Calculated properties

| formula | symmetry | system | expt. | theory | remark | result |
|---|---|---|---|---|---|---|
| Al1 As6 Ga3 In2 | Pm, monoclinic | Al_In^0 (site 1 of 2), 24 atoms/cell | - | HSE06@PBE | - | theoretical widest band gap in the vicinity of the Fermi level 1.058 eV; theoretical energy separation between the highest filled and lowest empty states 1.058 eV |
| BaPCl | Cc | S substituting for Cl, under -3% of biaxial strain in the (001) plane (on the ordered crystal's own axes), 12.5% S | - | PBE | doubtful | net spin magnetisation per cell 1 μ_B |
| nickel cobalt sulfide (NiCo2S4) | I4_1/amd, tetragonal | Co_i^0, 28-atom supercell, referenced to the pure elements | - | PBEsol | - | defect formation enthalpy ΔH_f 0.45 eV |
| Nb1 O6 Pb1 Sr2 | P4/mmm, tetragonal | - | - | revPBE | - | electronic DOS in a window of about ±0.4 eV centered on the Fermi energy 0.099 states/eV per atom |
| Ge1 Ni1 Pt1 Si1 | P4mm, tetragonal | - | - | PET-OMat-S (machine-learned potential) | without LO-TO splitting | highest optical phonon frequency at Γ 289 1/cm |
| P-gold monobromide | - | 2D sheet, thickness of 3 layers | - | vdW-DF-cx | - | IP 5.40 eV |
| CaCo2P2 | I4/mmm | neutral P-on-Co antisite, 25-atom cell, from the pure elements | - | LDA | doubtful: it includes the strain energy of another functional's geometry | defect formation enthalpy ΔH_f 2.73 eV |
| zincblende cadmium telluride(1 1 0) | - | 14.0 Å thick film | ionisation energy 5.8 eV ((110) face) | PBE | - | IP 5.28 eV |
| Al1 Ga1 In2 P4 | Cm, monoclinic | - | - | r2SCAN | - | compression modulus 78 GPa |
| α-LiFeO2-type lithium indium oxide | - | Li_In^0, +1.2% biaxial strain in the (001) plane, 32-atom supercell | undoped LiInO2 (tetragonal, I41/amd): band gap 4.0 eV (powder, UV-vis diffuse reflectance) | r2SCAN | - | theoretical widest band gap in the vicinity of the Fermi level 2.514 eV; theoretical energy separation between the highest filled and lowest empty states 0.000 eV |
| N5 Ta2 Ti2 Zr1 | Immm, orthorhombic | - | - | PET-OMat-S (machine-learned potential) | - | volume 10.6 A^3/atom |
| Hf4 N3 | R3m, rhombohedral | - | - | r2SCAN | - | electronic DOS in a window of about ±0.2 eV centered on the Fermi energy 0.584 states/eV per atom |
| barium aluminum tantalate (Ba2AlTaO6) | P4/mmm, tetragonal | V_Ta^0, 40 atoms/cell | - | revPBE | - | net spin magnetisation per cell 5 μ_B; maximum atom-resolved spin moment 0.583 μ_B |
| C1 Ge1 Si2(11-20) | P3m1, trigonal | 5.2 Å thick film | - | MACE-MPA-0 (machine-learned potential) | - | surface formation energy 0.83 J/m² |
| Br1 Cl2 I1 Sr2(11-20) | R3m, rhombohedral | 4.8 Å thick film | - | HSE06@PBE | - | theoretical bandgap 5.07 eV |
| Cs1 Ga2 Rb1 S4(1 0 0) | C2, monoclinic | 14.1 Å thick film | - | PBE+D4 | - | IP 4.80 eV |
| rocksalt zirconium mononitride | - | H_i^0, 54-atom supercell, Zr-rich conditions | - | RPBE | doubtful: it includes the strain energy of another functional's geometry | defect formation enthalpy ΔH_f 1.66 eV |
| Ge3 S1 Se1 Te1 | P3m1, trigonal | - | - | HSE06@PBE | - | theoretical widest band gap in the vicinity of the Fermi level 0.471 eV; theoretical energy separation between the highest filled and lowest empty states 0.471 eV |
| magnesium silicon nitride (MgSiN2) | P3m1, trigonal | (11-20) slab, 6.2 Å thick film | - | PBE0@PBE | - | EA 2.42 eV |
| Hf2 N6 Nb1 Ta1 Zr2 | C2, monoclinic | - | - | PBEsol | - | E_form -1.72 eV per atom |
| YAlO3 | R32 | - | - | PBE | - | length of lattice vector a 5.379 Å; unit cell dimension c 13.94 Å |
| Se1 Te3 Zn4 | P-43m, cubic | - | - | PBE+D3(BJ) | - | E_form -0.44 eV per atom |
| Au1 I1 P1 Te1 | Pmc2_1, orthorhombic | - | - | PBE | - | electronic DOS in a window of about ±0.4 eV centered on the Fermi energy 0.424 states/eV per atom |
| S1 Se3 Ta1 W1 | P3m1, trigonal | V_Ta^0, 24 atoms/cell | - | r2SCAN+D3(BJ) | - | mean outward displacement of first-shell atoms from the defect site 0.020 Å; maximum host-atom displacement 0.099 Å |